Hg2TeBr3 (P21/c): theory against experiment

Band gap: calculated: HSE06 hybrid DFT 2.68 eV; r²SCAN+rVV10 2.11 eV; r²SCAN+D4 2.16 eV | lab: 2.03 eV (optical absorption edge)